With vdW-DF3-opt1, we obtain for PdPtSi (P4/nmm, #129) an electronic DOS in a window of about ±0.2 eV centered on the Fermi energy of 0.189 states/eV per atom. With MACE-MPA-0 (machine-learned potential), we obtain for GdMoO4 (I41/amd) a volume of 15.5 Å³/atom. With HSEsol, we obtain for Pt2WMoNbSi6 (P1, #1) (100% unlike-species pairs, P1 ordering) (remark: doubtful: the average over energy may be far from the value at the Fermi level itself, and can even change the other way) an electronic DOS in a window of about ±0.4 eV centered on the Fermi energy of 0.354 states/eV per atom. Measurements on unstrained Fe2B (tetragonal CuAl2-type, I4/mcm) find an ordered moment of 1.9 μB (for Fe). With PBEsol+SOC, we obtain for Fe2B (I4/mcm) (+2.4% biaxial strain in the (001) plane) an electronic DOS in a window of about ±0.2 eV centered on the Fermi energy of 0.841 states/eV per atom, a largest atomic spin magnetic moment of 1.794 μB and a largest orbital moment magnitude on any atom of 0.042 μB. Calculations on Sn4AgAuPd2 (P-3m1, #164) (in the Pd2AuCuSn4 lattice) with MACE-MPA-0 (machine-learned potential) yield a bulk modulus B_0 of 104 GPa. Calculations on TlCoCl3 (thallium cobalt trichloride) (P6_3/mmc, #194) (AFM ↑↓↑↓) with WC yield a net spin moment of 0.00 μ_B/atom. With r²SCAN-L, we obtain for GaAs5 (Cc, #9) (under an applied pressure of 4 GPa) an electronic DOS in a window of about ±0.4 eV centered on the Fermi energy of 0.311 states/eV per atom. With r²SCAN+D3(BJ), we obtain for Ga2Tl2S3Se (R3m, #160) an E_form of -0.47 eV atom⁻¹. Calculations on InSc2N (R-3m, #166) with MACE-MPA-0 (machine-learned potential) yield an E_form of -1.20 eV atom⁻¹. Calculations on Ni2PdWGe2 (P4mm, #99) with PBEsol (remark: without LO-TO splitting) yield a highest Γ-point phonon frequency of 290 1/cm. Calculations on Cu4Au5Pd (Cmmm, #65) with PBEsol yield a volume of 14.5 Å³/atom. Calculations on Li4CaAs2 (C2/m, #12) (in the CaLi4P2 lattice) with r2SCAN (remark: doubtful) yield an electron effective mass m* of 0.41 m_0. With PBEsol, we obtain for CoW5 (Cmmm, #65) (uniaxially strained by -1.5% along [100]) an electronic DOS in a window of about ±0.2 eV centered on the Fermi energy of 0.849 states/eV per atom, a spin polarisation of the electronic states near the Fermi level of -31.47 %, a largest atomic spin magnetic moment of 1.225 μB, an energy relative to the unstrained structure of 3.403 meV/atom and a stress along the uniaxial loading direction (positive for tension) of -4.870 GPa. Calculations on ZnBiPTe (R-3m, #166) (+0.5% (0001) biaxial strain) with rev-vdW-DF2 yield a calculated VBM–CBM gap of 0.32 eV. With r2SCAN, we obtain for Al8Cu3CoRu4 (Amm2, #38) an electronic DOS in a window of about ±0.4 eV centered on the Fermi energy of 0.368 states/eV per atom. Calculations on PbCuSeF (P4/nmm, #129) with r2SCAN yield a bulk modulus B_0 of 71 GPa.